| Crystal | Space group | Theory | Result | experiment |
|---|---|---|---|---|
| TiAl3 | I4/mmm | r²SCAN | plasma energy ħω_p 3.34 eV; square root of the mean-square Fermi velocity 4.74 ×10⁵ m/s; ρ0 × λ 21.4 ×10⁻¹⁶ Ω m²; smallest principal plasma frequency 2.26 eV; max. plasma freq. 3.77 eV; figure of merit ρλ along the optimal transport axis 17.0 ×10⁻¹⁶ Ω m² | - |
| orthorhombic Ag(O2)F | No. 20 | HSE06 | theoretical Eg^dir 2.43 eV | - |
| orthorhombic Y2RhAuAl4 | No. 38 | r²SCAN | absorption cross section per unit volume of a small sphere in water from 400 to 700 nm 17 μm²/μm³; absorption cross section per unit volume of a small sphere in water from 700 to 1350 nm 5.2 μm²/μm³ | - |
| Heusler Co2MnGa | Fm-3m | r²SCAN | formation energy from the elements -0.2 eV per atom | formation enthalpy = -120 kJ/mol (powder, 298 K, high-temperature direct synthesis calorimetry) |